Computed values

| Crystal | Symmetry | Case | Theory | Remark | Result | lab value |
|---|---|---|---|---|---|---|
| CrMn$_{3}$Ge$_{4}$ | R3, #146 | uniaxial ε_[0001] = -3.6%, ε$_{⊥}$ = 0 | PBEsol | - | near-Fermi-level density of states (DOS, window half-width ≈ 0.2 eV) 0.769 states/eV per atom; spin polarisation in the vicinity of the Fermi level 6.02 %; largest local magnetic moment (spin contribution) 1.804 μ_B | - |
| Sr$_{3}$GeS | P3m1, #156 | at the lattice parameters of Sr$_{3}$GeSe | PBEsol | - | average nearest-neighbor distance 3.055 Å; ⟨d$_{NN}$⟩ (S site, 7-fold coordination) 3.359 Å | - |
| AgMgAuSn | F$\bar{4}$3m, #216 | at 4.5 GPa | PBEsol | - | near-Fermi-level density of states (DOS, window half-width ≈ 0.2 eV) 0.289 states/eV per atom; average electron speed at the Fermi level 8.820 10⁵ m/s | - |
| ordered MgSn$_{0.5}$Si$_{0.5}$O$_{3}$ | R3, #146 | +1.2% uniaxial deformation along [0001] | PBE+D3(BJ) | - | cell volume per atom 10.1 A^3/atom | - |
| InAlO$_{3}$ | R3c, #161 | - | PBE | - | cell volume per atom 10.5 A^3/atom | - |
| SrPtIn$_{2}$ | Cmcm, #63 | - | PET-MAD-S 1.6 (machine-learned potential) | - | cell volume per atom 24.7 A^3/atom | - |
| PbCd$_{2}$SeTe$_{2}$ | Imm2, #44 | - | r2SCAN | - | m$_{e}$* 0.35 m₀ | - |
| ordered CsSnCl$_{1.5}$Br$_{1.5}$ | P$\bar{4}$m2, #115 | - | PET-OMat-S (machine-learned potential) | - | cell volume per atom 38.6 A^3/atom | - |
| Cu$_{6}$Hg$_{3}$As$_{4}$S$_{12}$ | R3, #146 | +1.5% uniaxial deformation along [0001] | MACE-MPA-0+D3(BJ) (machine-learned potential) | - | cell volume per atom 20.3 A^3/atom | unstrained Cu6Hg3As4S12 (R3): volume = 20.43 Å³/atom (diffraction) |
| cubic perovskite BaPbO$_{3}$ | - | - | LDA | doubtful | near-Fermi-level density of states (DOS, window half-width ≈ 0.2 eV) 0.108 states/eV per atom | - |
| ScBiFe$_{2}$O$_{6}$ | R3, #146 | - | PBE | not the ground state | cell volume per atom 12.3 A^3/atom | - |
| RhCuAl$_{2}$ | P4/mmm, #123 | at the lattice parameters of NiCuAl$_{2}$ | PBEsol | - | average nearest-neighbor distance 2.512 Å; ⟨d$_{NN}$⟩ (Rh site, 8-fold coordination) 2.527 Å | - |
| Hf2ZrS6 | R-3 | +2.25% biaxial strain in the (0001) plane, other dimensions held | PBE+D3(BJ) | - | m$_{e}$* 0.71 m₀ | - |
| NaMoSO | R3m | +1% biaxial strain in the (0001) plane | PBEsol | - | near-Fermi-level density of states (DOS, window half-width ≈ 0.2 eV) 0.409 states/eV per atom; average electron speed at the Fermi level 4.470 10⁵ m/s; elastic strain energy 1.785 meV atom⁻¹; average in-plane stress (σ$_{xx}$ + σ$_{yy}$)/2 (tensile > 0) 2.172 GPa | - |
| AlYIn$_{2}$O$_{6}$ | P3m1, #156 | at 9 GPa | r2SCAN | - | a 3.375 Å; lattice parameter c 11.48 Å; density 6.474 g cm⁻³; average nearest-neighbor distance 2.067 Å; ⟨d$_{NN}$⟩ (Al site, 7-fold coordination) 2.153 Å | - |
| Pt$_{3}$TeS$_{2}$Se$_{3}$ | - | isolated sheet, -2% equibiaxial in-plane strain | PBE0@PBE | - | calculated energy gap 2.40 eV | - |
| LiNiAsO4 | I-4 | - | PBE | - | near-Fermi-level density of states (DOS, window half-width ≈ 0.2 eV) 0.749 states/eV per atom; spin polarisation in the vicinity of the Fermi level -100 %; largest local magnetic moment (spin contribution) 1.566 μ_B | - |
| Ga5NP3As | Imm2 | - | PBE0 | - | calculated energy gap 1.93 eV | - |
| ScNbO$_{4}$ | P$\bar{4}$m2, #115 | - | r2SCAN | doubtful | m$_{e}$* 0.68 m₀ | - |
| SrCaPBr | P4/mmm, #123 | - | PBEsol | - | polycrystalline shear modulus in the Voigt-Reuss-Hill approximation 27.90 GPa; E$_{Hill}$ 68.54 GPa; elastic stiffness constant C$_{11}$ 67.95 GPa; elastic stiffness constant C$_{12}$ 31.85 GPa; elastic stiffness constant C$_{13}$ 10.75 GPa; elastic stiffness constant C$_{33}$ 144.9 GPa | - |
| breithauptite (NiSb) | P63/mmc | +1% uniaxial strain along [0001] | LAK | - | near-Fermi-level density of states (DOS, window half-width ≈ 0.2 eV) 0.453 states/eV per atom; average electron speed at the Fermi level 6.572 10⁵ m/s; elastic strain energy 0.802 meV atom⁻¹; σ$_{uniaxial}$ (tensile > 0) 1.566 GPa | - |
| GaAl$_{2}$BSb$_{4}$ | Pmm2, #25 | - | PBEsol | - | density 4.950 g cm⁻³; average nearest-neighbor distance 2.541 Å; a 4.157 Å; b-axis length 4.172 Å; lattice parameter c 12.02 Å; average first-shell bond length around the Sb site 2.566 Å | - |
| La4Zr3O12 | R-3 | +1% biaxial strain in the (0001) plane, other dimensions held | SCAN | - | hole effective mass (harmonic mean over directions) 1.152 m₀ | - |
| Al$_{4}$GeO$_{8}$ | C2/m, #12 | - | PBEsol | - | hole effective mass (harmonic mean over directions) 4.956 m₀ | - |
| ordered Cd$_{0.5}$Zn$_{0.5}$Te | P$\bar{4}$m2, #115 | - | MACE-MPA-0 (machine-learned potential) | - | cell volume per atom 33.2 A^3/atom | - |
| ordered Mg$_{0.375}$Zn$_{0.625}$O | Pm, #6 | - | LDA | doubtful: it includes the strain energy of another functional's geometry | formation energy from the elements -2.15 eV/atom | - |
| Pb$_{9}$Si$_{7}$ | Cm, #8 | - | r2SCAN | - | density 6.873 g cm⁻³; average nearest-neighbor distance 2.643 Å; a 8.921 Å; b-axis length 8.871 Å; lattice parameter c 12.59 Å; lattice parameter β (conventional cell) 90.52 deg | - |
| Na2O | Fm-3m | - | PET-OMAD-S (machine-learned potential) | - | polycrystalline shear modulus in the Voigt-Reuss-Hill approximation 29.86 GPa; E$_{Hill}$ 74.42 GPa; elastic stiffness constant C$_{11}$ 105.6 GPa; elastic stiffness constant C$_{12}$ 20.48 GPa; elastic stiffness constant C$_{44}$ 23.49 GPa; ν$_{VRH}$ 0.246 | - |
| ordered Hf$_{0.5}$Zr$_{0.5}$O$_{2}$ | Cmmm, #65 | - | r2SCAN | doubtful: it includes the strain energy of another functional's geometry | relative energy vs. the Pc polymorph 30.96 meV atom⁻¹ | - |
| TiWRh2 | P4/mmm | -0.8% biaxial strain in the (001) plane | PBE | - | calculated energy gap 0.00 eV | - |
| tetragonal perovskite BaTiO$_{3}$ | - | -3% uniaxial deformation along [001] | rigid-ion Morse (force field) | doubtful | cell volume per atom 12.7 A^3/atom | unstrained BaTiO3 (P4mm): volume = 12.86 Å³/atom (diffraction) |
| Pb$_{3}$S$_{2}$Se | I4/mmm, #139 | +1.5% uniaxial deformation along [001] | PET-OMAD-S (machine-learned potential) | - | cell volume per atom 27.0 A^3/atom | - |